{"compound": "orthorhombic Cd2HgSeTe2", "space_group": "Imm2", "method": "LDA", "calculated energy band gap [eV]": 0.00}
{"compound": "trigonal Zn3STe2", "space_group": "P3m1", "method": "HSE06@PBE", "calculated energy band gap [eV]": 1.23}
{"compound": "monoclinic Na4SiGeS5O", "space_group": "Cm", "method": "r²SCAN", "calculated energy band gap [eV]": 2.64}
{"compound": "γ-MoNi3", "system": "(100)-oriented surface, 6.4 Å film", "method": "PW91", "calculated energy band gap [eV]": 0.00}
{"compound": "rhombohedral cadmium zirconium titanium oxide Cd2ZrTiO6", "space_group": "R3", "method": "PBE", "calculated energy band gap [eV]": 2.30}
{"compound": "monoclinic zinc tungstate (ZnWO4)", "space_group": "C2/c", "system": "nanosheet, 2 layers", "method": "HSE06@PBE", "calculated energy band gap [eV]": 5.25}
{"compound": "2H-SiGe", "system": "(10-10)-oriented surface, 13.5 Å film, hydrogen-capped", "method": "HSE06@PBE", "calculated energy band gap [eV]": 1.33, "lab value": "Si0.5Ge0.5 (alloy, amorphous): optical gap 1.45 eV (film, hydrogenated a-Si,Ge:H, about 50 at.% Ge, glow discharge, Tauc plot)"}
{"compound": "trigonal Zn2SeTe", "space_group": "P3m1", "system": "(11-20)-oriented surface, 8.4 Å film", "method": "PBE", "calculated energy band gap [eV]": 1.84, "lab value": "bulk ZnSe0.5Te0.5 (alloy, F-43m): band gap 2.3 eV"}
{"compound": "bct indium", "system": "(110)-oriented surface, 17.1 Å film", "method": "PBE", "calculated energy band gap [eV]": 0.00, "lab value": "bulk In (I4/mmm): band gap 0 eV (a metal, no gap)"}
{"compound": "germania (GeO2)", "system": "(101) thin film, about 7 Å thick", "method": "PBEsol", "calculated energy band gap [eV]": 1.22}
{"compound": "trigonal mercury zinc telluride HgZnTe2", "space_group": "P3m1", "system": "(11-20)-oriented surface, 8.9 Å film", "method": "HSE06", "calculated energy band gap [eV]": 2.04}
{"compound": "orthorhombic InAl3P2Sb2", "space_group": "Pmm2", "method": "GW (G₀W₀@PBE)", "calculated energy band gap [eV]": 0.95}
{"compound": "rhombohedral sodium lithium niobium oxide NaLiNb2O6", "space_group": "R3", "method": "HSE06@PBE", "calculated energy band gap [eV]": 5.14}
{"compound": "orthorhombic gallium(II) chloride (GaCl2)", "space_group": "Pnna", "method": "HSE06@PBE", "calculated energy band gap [eV]": 4.58}
{"compound": "GeBi2Te4", "space_group": "R3m", "system": "sheet, 2 layers", "method": "vdW-DF2", "calculated energy band gap [eV]": 0.00, "lab value": "bulk GeBi2Te4 (R-3m): band gap 0.2 eV"}
{"compound": "tetragonal Na2Ag2STe", "space_group": "P4mm", "method": "WC", "remark": "doubtful: the gap is so narrow that the bands may be crossed or inverted", "calculated energy band gap [eV]": 0.10}
{"compound": "cubic V-Mn compound VMn", "space_group": "Pm-3m", "system": "(110)-oriented surface, 4.0 Å film", "method": "PBEsol", "remark": "doubtful", "calculated energy band gap [eV]": 0.00}
{"compound": "trigonal nickel cobalt sulfide NiCoS2", "space_group": "P-3m1", "method": "PBEsol", "calculated energy band gap [eV]": 0.00}
{"compound": "rhombohedral CdZnGe2O6", "space_group": "R3", "method": "AM05", "calculated energy band gap [eV]": 1.82}
{"compound": "monoclinic titanium vanadium telluride TiVTe4", "space_group": "P2/m", "system": "nanosheet, 2 layers", "method": "r2SCAN+D3(BJ)", "calculated energy band gap [eV]": 0.00}
{"compound": "tetragonal lutetium nickel borocarbide (LuNi2B2C)", "space_group": "I4/mmm", "system": "(100)-oriented surface, 6.9 Å film", "method": "r²SCAN", "calculated energy band gap [eV]": 0.00, "lab value": "bulk LuNi2B2C (I4/mmm): band gap 0 eV (a metal, no gap)"}
{"compound": "monoclinic zirconium dioxide", "space_group": "P21/c", "system": "(001)-oriented surface, 7.8 Å film", "method": "PBE", "calculated energy band gap [eV]": 3.82, "lab value": "bulk ZrO2 (P21/c): band gap 5.5 eV"}
{"compound": "CdSb-type zinc monoarsenide", "system": "(001)-oriented surface, 7.6 Å film", "method": "rev-vdW-DF2", "calculated energy band gap [eV]": 0.80, "lab value": "bulk ZnAs (Pbca): band gap 0.9 eV (diffuse reflectance)"}
{"compound": "orthorhombic titanium vanadium silicide TiVSi4", "space_group": "Amm2", "method": "PBE", "calculated energy band gap [eV]": 0.00}